DFT results

[LDA] Ba3SrTa2O9 in No. 164, -1.5% (0001) biaxial strain: mean atomic volume = 14.9 Å³/atom; vs lab value: unstrained Ba3SrTa2O9 (P63/mmc): volume = 16.34 Å³/atom (diffraction)
[LDA] In2GaAlSe6 in No. 8: formation enthalpy = -0.53 eV/atom